Calculated properties

r2SCAN meta-GGA run on Ca3Ga2Ge3O12 (Ia-3d) finished: volume = 11.5 Å³ per atom; vs expt.: volume 11.51 Å³/atom (300 K, diffraction)
r²SCAN+rVV10 run on tetragonal Zr5In4Al (P4/mmm) finished: formation energy = -0.46 eV per atom
r2SCAN meta-GGA run on hexagonal Zr3Ti2Ga3 (P63/mcm) finished: volume = 18.7 Å³ per atom; vs expt.: volume 18.94 Å³/atom (diffraction)
HSE06 hybrid DFT run on monoclinic Cu2Mn3O8 (C2/m) finished: formation energy = -1.35 eV per atom
HSE06 hybrid DFT run on tetragonal Ti2Sn3O10 (P-421m) finished: calculated band gap = 3.37 eV
the study of doping limits (r²SCAN, against HSE06's band edges) run on Cu2ZnSiSeS3 (Cm) finished: n-type doping limit below the conduction-band bottom = 1.45 eV, p-type doping limit above the valence-band top = 0.18 eV, higher doping limit = 1.45 eV
r²SCAN+rVV10 run on orthorhombic LaBiSe3 (Pnma), V(Se)^{0} defect finished: change of the net moment by a vacancy = 0.00 μB
the study of doping limits (r²SCAN+rVV10, against HSE06's band edges) run on orthorhombic SrCaSi (Pnma) finished: n-type doping limit below the conduction-band bottom = -0.769 eV, p-type doping limit above the valence-band top = -0.28 eV
HSE06 hybrid DFT run on Sr3Sc(BO3)3 (R-3) finished: calculated least direct gap = 6.73 eV, calculated band gap with spin-orbit coupling = 6.66 eV
DD-RSH-CAM, as a correction to r²SCAN run on tetragonal MgZnS2 (1 0 0) surface (P-4m2) (remark: from the mean of two faces 0.6 eV apart) finished: electron affinity by DD-RSH-CAM = 2.90 eV, ionisation energy by DD-RSH-CAM at the most stable face = 7.55 eV
r2SCAN meta-GGA run on cubic CaAg2In (3 3 1) surface (Fm-3m) finished: surface energy = 0.80 J/m²
HSE06 hybrid DFT run on Cu2Ga2Te3Se (C2) finished: calculated band gap = 1.27 eV